Calculated properties

Within r2SCAN+rVV10, Ag₃Ba₂Bi₄Sc in P4̄m2, no. 115 is found to have a net magnetic moment μ of 0.05 μB/atom.

Co₃Sr₂ in P3̄m1, no. 164 was studied in r2SCAN+rVV10, where its net magnetic moment μ equals 0.00 μB/atom.

Within r²SCAN, Co₄GaY in P6/mmm, no. 191 is found to have a net magnetic moment μ of 0.00 μB/atom. Experiment gives Co4GaY (alloy, P6/mmm) a saturation moment per atom of 0.7167 μB (4 K, magnetisation to 9 T).

B₂MnV in Amm2, no. 38 was studied in r²SCAN, where its net magnetic moment μ equals 0.53 μB/atom.